{"formula": "B-Nb2O5", "sg": "C2/c", "xc": "PBE", "length of lattice vector a [Å]": 12.88, "length of lattice vector b [Å]": 4.941, "c-axis lattice parameter [Å]": 5.636, "mass density [g/cm3]": 5.067, "conventional unit cell angle β [degrees]": 103.7, "measured": "a = 12.73 Å (crystal structure determination, on the paper's own axes), density = 5.29 g/cm³ (B, X-ray)"}
{"formula": "tetragonal Cl6Cs2GeSn", "sg": "P4/mmm, no. 123", "case": "at 8 GPa", "xc": "PBEsol", "length of lattice vector a [Å]": 5.042, "c-axis lattice parameter [Å]": 10.05, "mass density [g/cm3]": 4.356, "mean distance to the closest neighbouring atom [Å]": 2.695, "average Cs-site bond length (12 nearest neighbors) [Å]": 3.561}
{"formula": "rhombohedral AgCrSSe", "sg": "R3m, no. 160", "case": "+0.5% uniaxial strain along [0001]", "xc": "PBEsol", "length of lattice vector a [Å]": 3.574, "c-axis lattice parameter [Å]": 20.47, "mass density [g/cm3]": 5.962, "mean distance to the closest neighbouring atom [Å]": 2.416, "shortest Ag–neighbor distance in the first coordination shell [Å]": 2.389, "distance from Ag to its farthest first-shell neighbor [Å]": 2.389}
{"formula": "orthorhombic Mo2S3Se", "sg": "Pmn2_1, no. 31", "case": "+1.5% biaxial strain in the (010) plane", "xc": "PBE+D3(BJ)", "length of lattice vector a [Å]": 3.227, "length of lattice vector b [Å]": 12.22, "c-axis lattice parameter [Å]": 5.583, "mass density [g/cm3]": 5.535, "mean distance to the closest neighbouring atom [Å]": 2.429, "shortest Mo–neighbor distance in the first coordination shell [Å]": 2.401}
{"formula": "tetragonal platinum(II) sulfide", "sg": "P4_2/mmc, no. 131", "case": "-2% biaxial strain in the (001) plane", "xc": "PBEsol", "length of lattice vector a [Å]": 3.405, "c-axis lattice parameter [Å]": 6.174, "mass density [g/cm3]": 10.54, "mean distance to the closest neighbouring atom [Å]": 2.298, "shortest Pt–neighbor distance in the first coordination shell [Å]": 2.298, "distance from Pt to its farthest first-shell neighbor [Å]": 2.298, "measured": "unstrained PtS (P42/mmc): density = 10.04 g/cm³ (298 K); unstrained PtS (cooperite, P42/mmc): a = 3.47, c = 6.1 Å"}
{"formula": "orthorhombic MoS8W3", "sg": "Imm2, no. 44", "case": "-3% uniaxial strain along [100]", "xc": "PBE+D3(BJ)", "length of lattice vector a [Å]": 3.058, "length of lattice vector b [Å]": 24.32, "c-axis lattice parameter [Å]": 5.494, "mass density [g/cm3]": 7.349, "mean distance to the closest neighbouring atom [Å]": 2.390, "shortest W–neighbor distance in the first coordination shell [Å]": 2.390}
{"formula": "rhombohedral BaF8Sr3", "sg": "R-3m, no. 166", "xc": "PBEsol", "length of lattice vector a [Å]": 4.155, "c-axis lattice parameter [Å]": 40.67, "mass density [g/cm3]": 4.522, "mean distance to the closest neighbouring atom [Å]": 2.499, "shortest Sr–neighbor distance in the first coordination shell [Å]": 2.475, "distance from Sr to its farthest first-shell neighbor [Å]": 2.530}
{"formula": "TaMoS4", "case": "sheet, +1% uniaxial strain in its plane, at right angles to a shortest lattice vector", "xc": "PBEsol", "length of lattice vector a [Å]": 3.224, "length of lattice vector b [Å]": 5.663, "mean distance to the closest neighbouring atom [Å]": 2.416, "height difference Δz between the highest and lowest atoms [Å]": 3.106, "shortest S–neighbor distance in the first coordination shell [Å]": 2.409, "distance from S to its farthest first-shell neighbor [Å]": 2.458}
{"formula": "InBi", "sg": "P4/nmm", "xc": "PBE", "length of lattice vector a [Å]": 4.961, "c-axis lattice parameter [Å]": 5.087, "mass density [g/cm3]": 8.589, "mean distance to the closest neighbouring atom [Å]": 3.158, "shortest Bi nearest-neighbor distance [Å]": 3.158, "measured": "a = 5.014, c = 4.784 Å (tetragonal)"}
{"formula": "κ-aluminum oxide", "case": "-1% biaxial strain in the (001) plane", "xc": "r2SCAN", "length of lattice vector a [Å]": 4.788, "length of lattice vector b [Å]": 8.228, "c-axis lattice parameter [Å]": 8.998, "mass density [g/cm3]": 3.821, "mean distance to the closest neighbouring atom [Å]": 1.791, "shortest O–neighbor distance in the first coordination shell [Å]": 1.734, "measured": "Al2O3 (Pna21): a = 4.844, b = 8.33, c = 8.955 Å (diffraction, on the paper's own axes); unstrained Al2O3 (κ, Pna21): density = 3.72 g/cm³"}
{"formula": "rhombohedral Co4Ge3Si", "sg": "R3, no. 146", "case": "+1% biaxial strain in the (0001) plane", "xc": "PBEsol", "length of lattice vector a [Å]": 6.479, "c-axis lattice parameter [Å]": 7.742, "mass density [g/cm3]": 8.527, "mean distance to the closest neighbouring atom [Å]": 2.332, "shortest Co–neighbor distance in the first coordination shell [Å]": 2.288, "distance from Co to its farthest first-shell neighbor [Å]": 2.839}
{"formula": "rhombohedral I4MgSr", "sg": "R-3m, no. 166", "xc": "PBE", "length of lattice vector a [Å]": 5.982, "c-axis lattice parameter [Å]": 23.27, "mass density [g/cm3]": 4.279, "mean distance to the closest neighbouring atom [Å]": 3.028}
{"formula": "Si2N2O", "sg": "Cmc21", "case": "at 8 GPa", "xc": "PBEsol", "length of lattice vector a [Å]": 8.740, "length of lattice vector b [Å]": 5.338, "c-axis lattice parameter [Å]": 4.765, "mass density [g/cm3]": 2.993, "mean distance to the closest neighbouring atom [Å]": 1.659, "shortest O–neighbor distance in the first coordination shell [Å]": 1.625, "measured": "Si2N2O (Cmc21): a = 8.843, b = 5.473, c = 4.835 Å (on the paper's own axes); Si2N2O (sinoite, Cmc21) at ambient pressure: density = 2.84 g/cm³"}
{"formula": "SeS2", "sg": "C2", "case": "at 4 GPa", "xc": "PBE+D3(BJ)", "length of lattice vector a [Å]": 6.597, "length of lattice vector b [Å]": 3.862, "c-axis lattice parameter [Å]": 9.421, "mass density [g/cm3]": 3.960, "mean distance to the closest neighbouring atom [Å]": 2.151, "shortest Se–neighbor distance in the first coordination shell [Å]": 2.299}
{"formula": "Si4CGe3", "sg": "Pm", "case": "+3.6% uniaxial strain along [001]", "xc": "PBE", "length of lattice vector a [Å]": 6.470, "length of lattice vector b [Å]": 3.749, "c-axis lattice parameter [Å]": 12.80, "mass density [g/cm3]": 3.660, "mean distance to the closest neighbouring atom [Å]": 2.224, "shortest C–neighbor distance in the first coordination shell [Å]": 1.944}
{"formula": "orthorhombic Mn2NaO6Y", "sg": "Pmn2_1, no. 31", "xc": "PBE+U", "length of lattice vector a [Å]": 7.487, "length of lattice vector b [Å]": 5.400, "c-axis lattice parameter [Å]": 5.249}